Computed values

[r²SCAN+rVV10] Cr1 La2 Ni1 O6 [P63/mmc]: E_form = -2.47 eV atom⁻¹
[r²SCAN+rVV10] Co1 Cs1 Cu1 S2 [I-4m2]: E_form = -0.78 eV atom⁻¹
[HSE06 hybrid DFT] Cl1 Li7 N2 [C2/m]: calculated minimum direct band gap = 2.24 eV
[r²SCAN+rVV10] Cs1 Cu1 La2 Se4 [Cmcm]: V/N = 29.9 Å³/atom [measured: volume 29.83 Å³/atom (diffraction)]